Simulation summary

SCAN run on indium gallium phosphide InGa3P4 (R3m, No. 160), Te(P) defect (site 1 of 4), 1 out of 16 finished: calculated maximum gap around the Fermi energy = 1.132 eV, calculated highest occupied to lowest unoccupied eigenvalue gap = 0.000 eV
PBE run on 4H-SiC (P63mc), N substituting for C (site 2 of 2), 6.25% N finished: calculated maximum gap around the Fermi energy = 1.438 eV, calculated highest occupied to lowest unoccupied eigenvalue gap = 0.000 eV; vs lab value: undoped SiC (4H, P63mc): band gap 3.2 eV (scanning tunnelling spectroscopy)